Calculations on Ga2PbBr6 (space group R3, #146) with SevenNet-0+D3(BJ) (machine-learned potential) (remark: without LO-TO splitting) yield a maximum zone-center phonon frequency (no LO-TO splitting) of 259 cm-1.

Calculations on Hg2Cd3S5 (space group R3m) (on the lattice of Hg2Zn3S5) with PET-OMat-S (machine-learned potential) (remark: without LO-TO splitting) yield a maximum zone-center phonon frequency (no LO-TO splitting) of 349 cm-1.

Calculations on Cd3ZnSe4 (space group R3m, #160) (at 4 GPa) with HSEsol (remark: without LO-TO splitting) yield a maximum zone-center phonon frequency (no LO-TO splitting) of 247 cm-1.

Calculations on Hg2SnSiAs4 (space group I-42m, #121) with HSE (remark: without LO-TO splitting) yield a maximum zone-center phonon frequency (no LO-TO splitting) of 389 cm-1.

With GGA-PBEsol, we obtain for hexagonal Li3P (space group P63/mmc) (remark: without LO-TO splitting) a maximum zone-center phonon frequency (no LO-TO splitting) of 489 cm-1.

Calculations on MgScCu3Ag (space group R3m) with PET-OMAD-S (machine-learned potential) (remark: without LO-TO splitting) yield a maximum zone-center phonon frequency (no LO-TO splitting) of 294 cm-1.

With r²SCAN, we obtain for CoAlGe (space group P4/nmm, #129) (+1% biaxial strain in the (110) plane) (remark: without LO-TO splitting) a maximum zone-center phonon frequency (no LO-TO splitting) of 355 cm-1.

Calculations on HfZrCSe (space group P-6m2, #187) with PET-OMAD-S (machine-learned potential) (remark: without LO-TO splitting) yield a maximum zone-center phonon frequency (no LO-TO splitting) of 568 cm-1.

Calculations on ZrNbV4 (space group F-43m, #216) (+0.5% uniaxial strain along [111]) with GGA-PBEsol (remark: without LO-TO splitting) yield a maximum zone-center phonon frequency (no LO-TO splitting) of 310 cm-1.

With GGA-PBEsol, we obtain for ScYN2 (space group Pmmn, #59) (remark: without LO-TO splitting) a maximum zone-center phonon frequency (no LO-TO splitting) of 575 cm-1.

Calculations on Rb5CuSbAs (space group R3m, #160) (on the lattice of Cs5CuSbAs) with r²SCAN (remark: without LO-TO splitting) yield a maximum zone-center phonon frequency (no LO-TO splitting) of 245 cm-1.

With GGA-PBEsol, we obtain for GaIn4As3P2 (space group R3m, #160) (remark: without LO-TO splitting) a maximum zone-center phonon frequency (no LO-TO splitting) of 319 cm-1.

When Mg2Si (Fm-3m) is measured, the highest zone-centre phonon is 267 cm⁻¹ (at 300 K). With GGA-PBEsol, we obtain for cubic dimagnesium silicide (remark: without LO-TO splitting) a maximum zone-center phonon frequency (no LO-TO splitting) of 282 cm-1.

With r²SCAN, we obtain for rubidium bisulfide (space group P21/m, #11) (remark: without LO-TO splitting) a maximum zone-center phonon frequency (no LO-TO splitting) of 2657 cm-1.

With SevenNet-l3i5 (machine-learned potential), we obtain for InCuSnS3 (space group P21/m, #11) (remark: without LO-TO splitting) a maximum zone-center phonon frequency (no LO-TO splitting) of 261 cm-1.

With SevenNet-l3i5+D3(BJ) (machine-learned potential), we obtain for AgBiOSe (space group P4/nmm, #129) (-1.5% biaxial strain in the (110) plane) (remark: without LO-TO splitting) a maximum zone-center phonon frequency (no LO-TO splitting) of 453 cm-1.

Calculations on Na2TaBiO6 (space group R3, #146) (-0.8% biaxial strain in the (0001) plane) with r²SCAN (remark: without LO-TO splitting) yield a maximum zone-center phonon frequency (no LO-TO splitting) of 832 cm-1.

Calculations on ZrRhAg2 (space group I4/mmm, #139) with r²SCAN (remark: without LO-TO splitting) yield a maximum zone-center phonon frequency (no LO-TO splitting) of 199 cm-1.

Calculations on Zn2SeTe (space group P3m1) with r²SCAN (remark: without LO-TO splitting) yield a maximum zone-center phonon frequency (no LO-TO splitting) of 231 cm-1.

With SevenNet-l3i5 (machine-learned potential), we obtain for LaPdZn2 (space group R3m) (remark: without LO-TO splitting) a maximum zone-center phonon frequency (no LO-TO splitting) of 190 cm-1.

With r²SCAN, we obtain for KHClI (space group Pm, #6) (at 4 GPa) (remark: without LO-TO splitting) a maximum zone-center phonon frequency (no LO-TO splitting) of 1122 cm-1.

Calculations on B2Sc3N5 (space group R3m, #160) with MACE-MPA-0 (machine-learned potential) (remark: without LO-TO splitting) yield a maximum zone-center phonon frequency (no LO-TO splitting) of 1034 cm-1.

Calculations on InHgBi2As2 (space group Pm, #6) (on the lattice of CdHgBi2As2) with r²SCAN (remark: doubtful: this method may have relaxed the cell to another structure than the given one; without LO-TO splitting) yield a maximum zone-center phonon frequency (no LO-TO splitting) of 155 cm-1.

With MACE-MPA-0 (machine-learned potential), we obtain for NiZnTe (space group F-43m, #216) (remark: without LO-TO splitting) a maximum zone-center phonon frequency (no LO-TO splitting) of 151 cm-1.